DFT results

ZrCd$_{3}$ (1 1 1) in Pm$\bar{3}$m, 10.0 Å film by TM (remark: doubtful) → density of states within about 0.2 eV of the Fermi level 0.844 states/eV per atom
wurtzite indium phosphide, Sb$_{In}$ center, 1 in 24 by r²SCAN+rVV10 → theoretical widest gap near the Fermi level 0.536 eV, theoretical gap between filled and empty levels 0.367 eV; vs lab value: InP (P63mc): band gap = 1.42 eV (nanostructure, 300 K, photoluminescence)
Ta$_{4}$Mo$_{5}$ in I4/mmm, Hf$_{Ta}$ center, 1 in 12 by DFT (r2SCAN) → lattice constant a 9.682 Å, lattice constant c 3.205 Å, mean distance from the doped site to its 14 nearest neighbours 3.012 Å, change in volume per atom 0.556 %
Al2GaB3N6 in P31m, (10-10) surface, 12.8 Å film by DFT (r2SCAN) → theoretical smallest direct gap 2.958 eV
FePtCo$_{2}$Mn$_{8}$ in Pm by DFT-PBEsol (remark: doubtful) → net moment 0.01 μB/atom
Ga$_{2}$BN$_{3}$ in Amm2 by RPA@r²SCAN → energy of formation -0.51 eV/atom
Li$_{2}$BaSrBi$_{2}$ (11$\bar{2}$0) in P$\bar{3}$m1, 7.4 Å film by PET-OMat-S (machine-learned potential) → surface energy 0.51 J/m2
CaLaCo$_{4}$Ge$_{4}$ in P4/mmm by r²SCAN-L (remark: doubtful: it includes the strain energy of another functional's geometry) → energy of formation -0.49 eV/atom
WCo$_{2}$Pt (1 0 0) in I$\bar{4}$m2, 7.3 Å film by DFT (r2SCAN) → mean distance to the nearest neighbour 2.564 Å, distance between the film's outermost nuclei 5.719 Å, shortest distance between two atoms 2.526 Å
CdGe$_{2}$O$_{5}$ (0 1 0) in P$\bar{1}$, 9.9 Å film by HSEsol (remark: doubtful: it includes the strain energy of another functional's geometry) → surface energy 1.31 J/m2
Sc3GeTe2 in Fddd, (001) surface, 18.0 Å film by PET-OMAD-S (machine-learned potential) → surface energy 1.43 J/m2
RaI$_{3}$Br in P1 by DFT-PBEsol → volume 42.4 Å³/atom